Computed values

At the GW (G0W0@PBE) level, BaF2N2SrZn2 [P4mm, No. 99] (superlattice period 1 + 1) shows a theoretical energy gap of 2.03 eV. According to PBE, intermetallic ScNb [P-6m2, No. 187] (superlattice period 1 + 1) has a crystal density of 5.564 g/cm³, an average nearest-neighbor distance of 3.066 angstrom, an a of 3.066 angstrom, a cell parameter along the c axis of 5.053 angstrom, an average bond length from Sc to its 12 closest atoms of 3.076 angstrom and an average bond length from Nb to its 12 closest atoms of 3.076 angstrom. According to PBEsol, NaTaO3 [Amm2] has a ΔHf of -2.66 eV per atom. Experimentally, NaTaO3 (orthorhombic perovskite, Pnma) has a formation enthalpy of -1378 kJ/mol (powder, 298 K, oxide melt solution calorimetry with thermochemical cycle). According to PBEsol, GeSi2 [I4_1/amd, No. 141] has an incompressibility of 86 GPa. According to PBE, KAgTa2O6 [P4/mmm] (1 + 1 superlattice) has a ΔHf of -2.31 eV per atom. At the LDA level, TaNbMo2S8 (tantalum niobium molybdenum sulfide) [Pm, No. 6] (superlattice period 2 + 2) shows a theoretical energy gap of 0.00 eV. At the LDA level, a two-dimensional crystal of AuInSe2 (gold indium selenide) (2L, θ = 180°, Au atop Se) (remark: doubtful) shows an electron work function of 4.74 eV. According to PBEsol, intermetallic CuAgPdSn [P2_1, No. 4] (superlattice period 2 + 2) has a near-Fermi-level density of states (DOS, window half-width ≈ 0.4 eV) of 0.350 states/eV per atom.